formula; symmetry; system; method; computed energy band gap [eV]; measured
rock-salt NaBr; Fm-3m; -; GW (G0W0@PBE); 6.7; band gap = 7.4 eV
Cd2ZnTe3; I-4m2, No. 119; -; revPBE+D3(BJ); 1.2; -
alpha-germanium selenide; Pnma, No. 62; isolated sheet, layer count 1; GLLB-SC; 1.9; GeSe (Pnma): band gap = 1.26 eV (nanostructure, 4 layers, diffuse reflectance)
chalcopyrite silver gallium sulfide; -; (110) surface plane, film 8.2 angstroms in thickness; HSE06@PBE; 2.7; bulk AgGaS2 (chalcopyrite, I-42d): band gap = 2.7 eV (298 K)
AgIn; P-6m2, No. 187; -; PBEsol; 0.0; -
zirconium titanate (ZrTiO4); P21, No. 4; (001) surface plane, film 5.1 angstroms in thickness; PBE; 2.6; bulk ZrTiO4 (alloy, Pbcn): band gap = 3.65 eV (diffuse reflectance at room temperature)
orthorhombic zinc germanium nitride; -; (100) surface plane, film 8.2 angstroms in thickness; HSE06@PBE; 2.4; bulk ZnGeN2 (Pna21): band gap = 3.2 eV
wurtzite aluminum nitride; -; (10-10) surface plane, film 13.5 angstroms in thickness; PBEsol; 2.7; bulk AlN (adamantine, P63mc): band gap = 6.2 eV (300 K)
delta-cesium lead iodide; -; -; PBEsol; 2.4; -
SiGe; P3m1, No. 156; (11-20) surface plane, H-capped slab of thickness 4.0 Å; PBE; 2.1; Si0.5Ge0.5 (alloy, amorphous): optical gap = 1.45 eV (film, hydrogenated a-Si,Ge:H, about 50 at.% Ge, glow discharge, Tauc plot)
Ga4TeSe3; Cm, No. 8; -; PBE+D3; 0.7; -
In4AlAs2Sb3; R3m; (11-20) surface, 9.0 Å film; HSEsol; 1.3; -
Hf2CN; R-3m, No. 166; (11-20) surface plane, film 8.1 angstroms in thickness; r²SCAN; 0.0; -
Hf2Sn2Se3S5; Cm, No. 8; isolated sheet, layer count 1; HSEsol; 0.7; -
aluminum vanadate (AlVO4); I-4m2, No. 119; (100) surface plane, film 7.4 angstroms in thickness; HSE06; 2.7; -
Hg3S2Se; Cm, No. 8; (010) surface plane, film 6.3 angstroms in thickness; HSE06; 1.6; -